crystal; space group; system; theory; remark; formation energy [eV/atom]; expt.
post-perovskite CaIrO3; -; -; BEEF-vdW; -; -1.71; -
Ir3 La1; R-3m; -; PET-OMATPES (a learned potential that was trained on r2SCAN), at its own relaxed structure and not DFT's; -; -0.60; -
Au1 I1; P4_2/ncm; -; DFT-r2SCAN; -; -0.09; formation enthalpy 0 eV/atom (298 K)
antifluorite Li2Te; -; -; vdW-DF-cx; -; -1.03; formation enthalpy -85 kcal/mol (298 K)
O1 Pb1; P4/nmm; -; PBE0; -; -1.08; formation enthalpy -217.3 kJ/mol (litharge, 298 K)
cubic vacancy-ordered double perovskite Rb2TeI6; -; -; vdW-DF-cx; -; -0.79; -
MgZn2-type HfAl2; -; -; PET-MAD (a learned potential that was trained on r2SCAN), at its own relaxed structure and not DFT's; -; -0.51; -
A15 Nb3Pb; Pm-3n; -; vdW-DF3-opt2; -; 0.11; formation enthalpy -41.6 kJ/mol (high-temperature direct synthesis calorimetry)
Lu5 Si3; P6_3/mcm; -; r2SCAN+rVV10; -; -0.78; -
triclinic CuWO4; P-1; -; PBE+U; -; -1.70; formation enthalpy -1105 kJ/mol (298 K)
P1 Rb1 Se6; Pca2_1; -; vdW-DF3-opt2; -; -0.33; -
AgPd(IO3)3; P-1; -; HSE06, corrected for spin-orbit coupling; it relaxed far from the starting structure; -0.20; -
β-CdP2; P43212; -; HSE06+D3; -; -0.13; -
O4 P1 Yb1; I4_1/amd; -; PBE0; -; -3.02; formation enthalpy -1937 kJ/mol (powder, 298 K, oxide-melt drop solution calorimetry)
rocksalt EuSe; -; -; r2SCANh; -; -2.38; formation enthalpy -392.4 kJ/mol (rock-salt, 298 K)
cubic ScN; -; on the r2SCAN structure; RPA; -; -2.10; formation enthalpy -67.5 kcal/mol